Computed values

Compound, Space group, Functional, Theoretical bandgap [eV], experimental value
CO2, R-3m, HSE06, 8.3, -
ordered Cs2SnBr1.5Cl4.5, Cm, G0W0 with spin-orbit coupling, 4.8, -
Ta2Mo3N2, I4/mmm, r²SCAN, 0.0, -
Cd4AsI5, P3m1, HSE06, 0.3, -
ScGeSbTe4, Pnma, HSE06, 0.5, -
ordered Cd0.5Zn0.5GeP2, I-4, HSE06+D3, 2.0, -
Ba3Al6Si2O16, C2, HSE06, 6.0, -
Ba2InHO3, P4/nmm, HSE06, 3.7, -
Ti6AlC4, Cmcm, r²SCAN, 0.0, -
ordered Ba0.5Sr0.5TiO3, P4/mmm, HSE06, 3.3, "Ba0.5Sr0.5TiO3 (alloy, Pm-3m): optical gap 3.2 eV (film, spin-coated at 8000 rpm on Si(100), annealed 850 C, reflectance Tauc plot)"
Fe2Al2Sb2O9, Pbam, r2SCAN+U, 2.8, -
LiCd2AlTe4, Pmn21, DD-RSH-CAM with spin-orbit coupling, 2.7, -
r-boron monosulfide, -, HSE06, 2.9, "optical gap 3.1 eV (rhombohedral (r-BS), powder, absorption onset at 400 nm, p-type, UV-vis absorption)"
Sr2MgNiMn4O12, C2/m, HSE06, 3.2, -
LuCu2ScS4, P3m1, HSE06, 2.1, -
germanium selenide (GeSe), R-3m, HSE06 with spin-orbit coupling, 0.2, "GeSe (Pnma): band gap 1.13 eV (single crystal, room-temperature absorption)"